{"formula": "C1 O2", "sg": "P4_2/mnm, #136", "case": "0.5 GPa", "xc": "PET-OMAD-S+D3(BJ) (machine-learned potential)", "remark": "without LO-TO splitting", "maximum zone-center phonon frequency (no LO-TO splitting) [cm⁻¹]": 2344, "measured": "C1 O2 (alpha-C1 O2 (cubic), Pa-3): highest zone-centre phonon = 2344 cm⁻¹ (film, 65 K, infrared transmission spectroscopy)"}
{"formula": "Cl1 H4 Na2 O4 Sc1", "sg": "P4/nmm, #129", "case": "cell parameters taken from Na2H4AlO4Cl", "xc": "GGA-PBEsol", "remark": "without LO-TO splitting", "maximum zone-center phonon frequency (no LO-TO splitting) [cm⁻¹]": 3524}
{"formula": "Hg1 Mg1 Se1 Te1", "sg": "R3m, #160", "xc": "r²SCAN", "remark": "without LO-TO splitting", "maximum zone-center phonon frequency (no LO-TO splitting) [cm⁻¹]": 288}
{"formula": "Ga3In2SbN3As3", "sg": "P31m", "xc": "MACE-MPA-0 (machine-learned potential)", "remark": "without LO-TO splitting", "maximum zone-center phonon frequency (no LO-TO splitting) [cm⁻¹]": 564}
{"formula": "Si4 Ta1 W2 Zr1", "sg": "C2/m, #12", "xc": "PET-OMat-S (machine-learned potential)", "remark": "without LO-TO splitting", "maximum zone-center phonon frequency (no LO-TO splitting) [cm⁻¹]": 391}
{"formula": "AgAlPbTe4", "sg": "I-4", "xc": "MACE-MPA-0 (machine-learned potential)", "remark": "without LO-TO splitting", "maximum zone-center phonon frequency (no LO-TO splitting) [cm⁻¹]": 277}
{"formula": "Au3 In2 Pd3", "sg": "Pmmm, #47", "xc": "GGA-PBEsol", "remark": "without LO-TO splitting", "maximum zone-center phonon frequency (no LO-TO splitting) [cm⁻¹]": 180}
{"formula": "Ag1 Cu2 Fe1", "sg": "I-4m2, #119", "xc": "GGA-PBEsol", "remark": "without LO-TO splitting", "maximum zone-center phonon frequency (no LO-TO splitting) [cm⁻¹]": 250}
{"formula": "Bi1 S3 Y4", "sg": "I4/mmm, #139", "xc": "HSEsol", "remark": "without LO-TO splitting", "maximum zone-center phonon frequency (no LO-TO splitting) [cm⁻¹]": 342}
{"formula": "Na3 Sb1 Te4", "sg": "I-43m, #217", "xc": "SevenNet-l3i5+D3(BJ) (machine-learned potential)", "remark": "without LO-TO splitting", "maximum zone-center phonon frequency (no LO-TO splitting) [cm⁻¹]": 168}
{"formula": "Al1 Mg1 Nb1 Ru1", "sg": "F-43m, #216", "xc": "r²SCAN", "remark": "without LO-TO splitting", "maximum zone-center phonon frequency (no LO-TO splitting) [cm⁻¹]": 369}
{"formula": "CoAl4Cu3", "sg": "P3m1", "xc": "EAM (force field)", "remark": "doubtful: it relaxed to a cell whose proportions differ from the given one's by over 8%; without LO-TO splitting", "maximum zone-center phonon frequency (no LO-TO splitting) [cm⁻¹]": 296}